[r2SCAN meta-GGA] BMnTa (space group No. 62): largest local moment = 1.90 Bohr magnetons, μ_0M_s = 0.00 T, unsigned degree of spin polarisation at EF = 0.0 %, energetic preference for ferromagnetism over the lowest-lying alternative ordering = -5 meV per magnetic atom
[r²SCAN+rVV10] FeGe2HfRu4 (space group No. 123): largest local moment = 3.26 Bohr magnetons, μ_0M_s = 0.43 T, unsigned degree of spin polarisation at EF = 71 %, energetic preference for ferromagnetism over the lowest-lying alternative ordering = 80 meV per magnetic atom
[r2SCAN meta-GGA] AuEuIn4 (space group No. 63): largest local moment = 6.87 Bohr magnetons, μ_0M_s = 0.00 T, unsigned degree of spin polarisation at EF = 0.0 %, energetic preference for ferromagnetism over the lowest-lying alternative ordering = -6 meV per magnetic atom
[r2SCAN meta-GGA] O6ReV2 (space group No. 136): largest local moment = 1.28 Bohr magnetons, μ_0M_s = 0.63 T, unsigned degree of spin polarisation at EF = 100 %, energetic preference for ferromagnetism over the lowest-lying alternative ordering = 17.4 meV per magnetic atom
[r²SCAN+D4] I4S4Se5V4 (space group No. 129): largest local moment = 1.38 Bohr magnetons, μ_0M_s = 0.00 T, energetic preference for ferromagnetism over the lowest-lying alternative ordering = -70 meV per magnetic atom
[r2SCAN meta-GGA] CuK2O6Xe (space group No. 12): largest local moment = 0.62 Bohr magnetons, μ_0M_s = 0.00 T, energetic preference for ferromagnetism over the lowest-lying alternative ordering = -27 meV per magnetic atom
[DFT (PBE)] AgFeS2 (space group No. 122): largest local moment = 2.97 Bohr magnetons, μ_0M_s = 0.00 T, energetic preference for ferromagnetism over the lowest-lying alternative ordering = -462 meV per magnetic atom
[r2SCAN meta-GGA] L12 CoNi3: largest local moment = 1.95 Bohr magnetons, μ_0M_s = 1.12 T, unsigned degree of spin polarisation at EF = 77 %, energetic preference for ferromagnetism over the lowest-lying alternative ordering = 82.7 meV per magnetic atom [experiment: Co0.25Ni0.75 (alloy, fcc, Fm-3m): saturation moment per atom 0.876 μB (298 K); CoNi3 (alloy, Fm-3m): ordered moment 1.9 μB (for Co, neutron diffuse scattering)]